With r2SCAN+rVV10, we obtain for a neutral Se vacancy defect (v<sub>Se</sub>) (site 2 of 2) in trigonal Mo<sub>2</sub>S<sub>2</sub>SeTe (space group No. 156) (36 atoms/cell) (remark: doubtful) a net spin magnetisation per cell of 0.116 μB and a maximum site-projected spin moment of 0.034 μB.
With PBEsol, we obtain for the (110) surface of RuNiAl2 (space group P4/mmm) (12.6 Å film) a surface energy γ of 2.21 J/m².
Calculations on the (1 1 0) CsCl-type GaIr surface (space group No. 221) (slab thickness = 8.7 Å) with HSEsol yield an electron work function of 5.36 eV.
Calculations on a neutral O vacancy defect (v<sub>O</sub>) in trigonal AsCaO<sub>6</sub>Sb (space group No. 149) (27 atoms/cell) with HSE06@PBE yield a theoretical max. energy gap near E<sub>F</sub> of 3.224 eV and a theoretical HOMO-LUMO gap of 3.224 eV.
With PBEsol, we obtain for hexagonal AlLaNi<sub>4</sub> (space group No. 187) a volume per atom of 14.5 A^3/atom.
Calculations on a sheet of graphite (C) (space group P63/mmc) (1 layer) with rev-vdW-DF2 (remark: doubtful) yield an electron work function of 4.40 eV. As measured, C (graphene monolayer, P63/mmc) has a work function of 4.65 eV (monolayer, ultraviolet photoemission spectroscopy).
With PBE0@PBE, we obtain for the (10-10) hexagonal Cl<sub>3</sub>CsMg surface (space group No. 194) (slab thickness = 6.2 Å) a theoretical bandgap of 7.06 eV. Experiment gives bulk Cl3CsMg (P63/mmc) a band gap of 8.5 eV.
Calculations on a neutral Se vacancy defect (v<sub>Se</sub>) (site 2 of 3) in trigonal Ga<sub>2</sub>In<sub>2</sub>SSe<sub>3</sub> (space group No. 156) (+1% biaxial strain in the (0001) plane of the ordered structure, 32-atom supercell) with PBE+D3(BJ) yield an average outward relaxation of the first-neighbor shell around the defect of -0.138 Å and a max. displacement of host atoms of 0.138 Å.
With r²SCAN, we obtain for a sheet of SnGeO2 an ionization potential of 5.72 eV.
Calculations on the (1 1 0) cubic AgMgSb surface (space group No. 216) (slab thickness = 11.4 Å) with MACE-MPA-0 (machine-learned potential) yield a surface energy γ of 0.55 J/m².
With PBE, we obtain for the (100) surface of CoNiB2 (space group P21/m) (11.1 Å film) a theoretical bandgap of 0.00 eV.
With HSE06, we obtain for orthorhombic AsIn<sub>3</sub>PSb (space group No. 44) a theoretical direct gap E<sub>g</sub>,dir of 0.499 eV.
With r²SCAN, we obtain for La substituting for Th in ThPdSn (space group F-43m) (1 in 8) a theoretical max. energy gap near E<sub>F</sub> of 0.419 eV and a theoretical HOMO-LUMO gap of 0.000 eV.
Calculations on the (0001) rhombohedral Al<sub>2</sub>S<sub>3</sub> surface (space group No. 167) (slab thickness = 8.2 Å) with LDA yield an electron affinity χ of 4.89 eV.
Calculations on the (101) surface of Na4SSe (space group P4/mmm) (7.7 Å film) with HSE06@PBE yield a theoretical direct gap E<sub>g</sub>,dir of 3.086 eV.
With PBE, we obtain for orthorhombic PdPtSi<sub>2</sub> (space group No. 31) an a-axis length of 3.562 Å, a unit cell dimension b of 5.627 Å, a unit-cell edge length c of 6.072 Å, a mass density of 9.761 g/cc, a mean distance to the closest neighbouring atom of 2.445 Å and a closest atom–atom distance of 2.435 Å.